First-principles data

LDA run on boron nitride in Fmm2, biaxial ε∥ = +4.5%, (010) plane finished: average volume per atom = 9.5 Å^3/atom [measured: unstrained BN (F-43m): volume 5.91 Å³/atom (diffraction)]